Computed values

crystal; space group; method; remark; result; experiment
Zr₃Cu₄Si₂; P-62m; phonons alone in PBEsol, at 300 K; -; electron mean free path λ (300 K) 4.9 nm; -
alumotantite (aluminum tantalate); -; Boltzmann equation in r2SCAN; -; "Wigner coherence term as a fraction of the total lattice thermal conductivity at 300 K (r2SCAN, Boltzmann transport) 6.00 %; ratio of maximum to minimum directional lattice thermal conductivity at 300 K from the Boltzmann transport equation with the r2SCAN functional 2.04; smallest eigenvalue of the κ_L tensor at 300 K (r2SCAN-BTE) 6.89 W/m·K; mean phonon Γ/ω at 300 K (r2SCAN BTE) 1.20 %; mean phonon thermal conductivity at 300 K calculated with the r2SCAN functional 11.2 W/m·K"; AlTaO4 (C2/m): thermal conductivity = 3.9 W/(m K) (polycrystal, 94.5% dense, 298 K, laser flash with DSC heat capacity)
CaCu₃Ge₂; C2/m; r²SCAN; -; V/N 17 A^3/atom; -
Mg₂NF; I4₁/amd; the Bethe-Salpeter equation for an X-ray absorption spectrum (on r2SCAN's bands); -; X-ray absorption cross section at the first maximum of the fluorine K edge from the Bethe–Salpeter equation 1.50 Mb; -
ZrCr₆Si₆; P6/mmm; r²SCAN; -; net magnetization 0.0 μB per atom; -
ScRu₃Al₂; P-3m1; r²SCAN; -; formation energy -0.7 eV/atom; -
Sr2NiMoO6; I4/m; r²SCAN; -; K_0 154 GPa; -
YZrO₃; C2; perturbation theory (r2SCAN); -; ε_inf specified in the AMSET settings 6.7; -
Sr₃Pt₃Si; Pmmn; r²SCAN; -; "bandwidth of hyperbolic dispersion 0.00 eV; chroma C* 5; CIELAB L* 74; a* 5; b* color value (+ yellow, − blue) -1; lowest principal plasma energy 1.92 eV"; -
normal spinel magnesium aluminate; -; r²SCAN; -; fixed-lattice temperature coefficient of the bandgap dE_g/dT around 300 K using r2SCAN phonons -0.529 meV/K; -
Ti3Ni2Zn3; R-3m; r²SCAN; -; net magnetization 0.0 μB per atom; -
NiHfCl₆; P-31c; r2SCAN+rVV10; -; K_0 19 GPa; -
Sc₄MgIn₃(1 1 1) surface; Pmma; r²SCAN; perhaps lowered by a distortion; surface energy γ 1.2 J m-2; -
magnesium sesquicarbide; C2/m; a thermal average over PBEsol's bands (fitted to HSE06's); -; HSE06 hole conductivity mass m*_cond 1.168 m₀; -
Li₂SrBr₄(1 0 1) surface; Pnma; r2SCAN+rVV10; -; surface energy γ 0.3 J m-2; -
CuIn₂PS₂; I-4m2; rev-vdW-DF2; -; formation energy -0.4 eV/atom; -
Fe3Al13; R3c; phonons alone in r2SCAN, at 300 K; -; electronic mean free path ℓ at T = 300 K calculated with r²SCAN 2.2 nm; -
Pd2AsTe; P-6m2; r²SCAN; -; "mass density 8.77 g/cm^3; signed distance to the hull of all other phases (positive above) 85 meV/atom; E_coh per atom 3.63 eV/atom; D(E_F) 0.51 per eV per atom"; -
ordered Ga₀.₇₅Al₀.₂₅P; I-42m; r²SCAN; -; "mass density 3.68 g/cm^3; signed distance to the hull of all other phases (positive above) 3 meV/atom; E_coh per atom 3.79 eV/atom"; -
SrPtIn4; Cmcm; r²SCAN; -; V/N 25 A^3/atom; -
Ca4Al6O13; I-43m; r²SCAN; -; "G 36 GPa; Young's modulus E 96 GPa"; -
LuWO₄; P2/c; HSE; -; net magnetization 0.0 μB per atom; -
Ba₂Ta₅O₉; P4/mmm; r²SCAN; -; "mass density 10.35 g/cm^3; signed distance to the hull of all other phases (positive above) 15 meV/atom; E_coh per atom 7.17 eV/atom; D(E_F) 0.13 per eV per atom"; -
Mg₃V₄(PO₄)₆; P-1; r2SCAN+U with the gap of HSE06, with independent particles; -; "248 nm k value of the film 0.16; thin-film refractive index (n) at λ = 248 nm 2.01"; -